Computed values

## trigonal GaGe2BiSe5 in P3m1, in the unit cell of ScGe2BiSe5
HSE06 hybrid DFT results
calculated electronic band gap: 0.00 eV

## cubic Hf3N4 in Fd-3m
HSE06@PBE results
calculated smallest direct gap: 2.202 eV
expt.: Hf3N4 (I-43d): band gap 2.05 eV (soft X-ray absorption and emission spectroscopy)

## hexagonal LiGaGe in P63mc, (0001) in-plane biaxial strain of -2%
DFT (PBEsol) results
atomic volume: 16.7 A^3/atom
expt.: unstrained LiGaGe (P63mc): volume 17.07 Å³/atom (diffraction)

## Mo2SeTe3 in P3m1, -3% uniaxial strain along [0001]
DFT-LDA results
E(ε) − E(0): 4.550 meV per atom
uniaxial tensile stress (negative in compression): -2.124 GPa

## tetragonal GeNi2O4 in I-42m, in the unit cell of GeCu2O4
AM05 results
remark: doubtful
near-Fermi-level density of states (DOS, window half-width ≈ 0.2 eV): 0.645 states/eV per atom
near-E_F spin polarization: -18.59 %

## spinel CaCr2O4, FM
DFT (PBEsol) results
net magnetization: 0.86 μB per atom

## trigonal TaNbCN in P3m1, (0001) in-plane biaxial strain of +1.2%
PET-MAD-S 1.6 (machine-learned potential) results
E(ε) − E(0): 5.726 meV per atom
average in-plane stress (σ_xx + σ_yy)/2 (tensile > 0): 6.830 GPa

## orthorhombic KVOTe in Pmm2
DFT-LDA results
net magnetization: 0.59 μB per atom